revPBE predicts that the (110) face of L10 ZnPt (t_film = 14.2 Å) has a D(E) averaged from about 0.2 eV below to about 0.2 eV above E_F of 0.287 states/eV per atom.
PBEsol gives a neutral niobium-site vacancy in Mo₂NbCN₂ [#187] (24 atoms per supercell, pure elements as reference) a formation enthalpy of 2.96 eV.
r2SCAN+rVV10 gives the (110) face of B1 TaC (t_film = 9.4 Å) a work function φ of 4.01 eV. As measured, TaC (Fm-3m) has a work function of 4.38 eV.
PBE predicts that the (0001) face of Cd₂SrP₂ [#164] (t_film = 14.6 Å) has a valence band maximum below the vacuum level of 4.19 eV.
PBEsol predicts that AgI [F-43m] has a highest Γ-point phonon frequency of the simulation cell of 122.2 1/cm.
PBE gives a neutral antimony-site vacancy (next to 4 Al) in Al₂InSb₃ [#156] (supercell size: 24 atoms) (remark: doubtful: the moment doesn't fit the electron count, so bands are partly filled on this k-mesh) a cell spin magnetic moment of 0.780 Bohr magnetons and a highest spin moment of any atom of 0.044 Bohr magnetons.
r2SCAN gives PbGe₂Si₃C₃Sn₃ [#8] a D(E) averaged from about 0.4 eV below to about 0.4 eV above E_F of 0.210 states/eV per atom.
PBEsol predicts that the (100) face of WAlGaO₆ [#113] (t_film = 6.9 Å) has a CBM depth below vacuum of 5.77 eV.
PBEsol gives As substituting for Si in Pt2Si [I4/mmm] (1 in 8) an energy of substitution of 2.03 eV.
HSE06 gives the (112̄0) face of NiAs-type CrTe (t_film = 8.1 Å) a net spin moment of 2.00 μ_B/atom.
PET-MAD-S 1.6 (machine-learned potential) predicts that the (100) surface of Ag2PdSn [Pmmn] (7.0 Å film) has a surface formation energy of 0.86 J m⁻².
PBEsol predicts that the (101̄0) face of VAlC₂ [#186] (t_film = 11.4 Å) has a surface formation energy of 1.92 J m⁻².
PBE predicts that the (100) face of PtGe₂ [#58] (t_film = 5.8 Å) has a work function φ of 4.49 eV.
PBEsol predicts that the (112̄0) face of ordered In₀.₅Al₀.₅P [#156] (t_film = 6.0 Å) has a ⟨d_NN⟩ of 2.386 angstrom, a z_max − z_min of the slab's atomic positions of 4.560 angstrom and a minimum interatomic distance of 2.316 angstrom.
PBEsol predicts that a neutral interstitial oxygen atom in Fe₂Li₂CS [#99] (supercell size: 24 atoms) has a largest displacement magnitude among host-lattice atoms of 1.076 angstrom.
MACE-MPA-0+D3(BJ) (machine-learned potential) predicts that the (001) face of TiO₂(B) [#12] (t_film = 12.5 Å) has a surface formation energy of 0.65 J m⁻². Experiment gives TiO2 (rutile, P42/mnm) a mean surface energy of 2.2 J/m² (calorimetry).
LDA gives the (101̄0) face of NbSiC₂ [#186] (t_film = 8.3 Å) a surface formation energy of 1.85 J m⁻².
rev-vdW-DF2 predicts that the (100) face of Pb₂SnCGe₂ [#119] (t_film = 4.2 Å) (remark: doubtful: it includes the strain energy of another functional's geometry) has a surface formation energy of 0.56 J m⁻².
r2SCAN predicts that the (010) face of ordered In₀.₂₅Al₀.₅Ga₀.₂₅As₀.₇₅Sb₀.₂₅ [#8] (t_film = 8.3 Å) has a CBM depth below vacuum of 3.94 eV.
LDA predicts that Al substituting for In in In [I4/mmm] (1 in 27) has a unit cell dimension a of 3.305 angstrom, a cell length c of 4.459 angstrom, a ⟨d⟩ from the doped site to its 12 NNs of 3.212 angstrom and an atomic volume change ΔΩ/Ω_0 of -0.879 %.
rev-vdW-DF2 predicts that W₄Ta₂C₅N [#8] has a D(E) averaged from about 0.4 eV below to about 0.4 eV above E_F of 0.336 states/eV per atom and a ΔH_mix relative to TaW₂N₃ (Amm2) and TaW₂C₃ (Amm2) of -55.22 meV per atom.
PBEsol gives the (010) face of ordered W₀.₅Mo₀.₅Ge₀.₅Si₁.₅ [#38] (t_film = 6.8 Å) a D(E) averaged from about 0.2 eV below to about 0.2 eV above E_F of 0.713 states/eV per atom.
PBEsol predicts that Ni substituting for Ag in CoAg [R-3m] (1 in 16) has an energy of substitution of -0.43 eV.
PBEsol gives the (112̄0) face of SnZnCTe [#160] (t_film = 3.8 Å) a surface formation energy of 0.49 J m⁻².
rev-vdW-DF2 gives Sn2SiGe3 [P3m1] (remark: doubtful) a D(E) averaged from about 0.2 eV below to about 0.2 eV above E_F of 0.048 states/eV per atom.
r2SCAN+SOC predicts that the (110) face of fcc Th (t_film = 5.3 Å) (remark: doubtful: it includes the strain energy of another functional's geometry) has a surface formation energy of 1.37 J m⁻².
PBEsol predicts that a neutral interstitial nitrogen atom in InTiZrC [#187] (supercell size: 32 atoms) has a D(E) averaged from about 0.4 eV below to about 0.4 eV above E_F of 0.387 states/eV per atom.
optB88-vdW gives Bi substituting for Sn (site 2 of 2) in HfTiSn2S8 [P1] (1 in 4) an energy of substitution of 0.58 eV.
PBE predicts that SiGe3C4 [P-43m] has a v_t (polycrystal) of 5.481 km/s and a θ_D from the mean sound velocity of 789.6 K.
PBEsol gives substitutional gallium on the silicon site (site 3 of 3) in HfSiC₂ [#156] (1 out of 9) a unit cell dimension a of 3.298 angstrom, a cell length c of 16.64 angstrom, a ⟨d⟩ from the doped site to its 4 NNs of 2.094 angstrom and an atomic volume change ΔΩ/Ω_0 of 1.009 %.
LDA predicts that ordered Sn₀.₇₅Si₀.₂₅C [#215] has an orientationally averaged electronic relative permittivity ε_r,∞ of 8.935, a mean long-wavelength refractive index of 2.989 and an optical birefringence (extraordinary minus ordinary) of 0.000.
PBE gives Li2Ag2Sn2Sb3As [Fmm2] a D(E) averaged from about 0.4 eV below to about 0.4 eV above E_F of 0.216 states/eV per atom and a ΔH_mix relative to LiAgSnSb₂ (P4̄m2) and LiAgSnAs₂ (P4̄m2) of 4.051 meV per atom.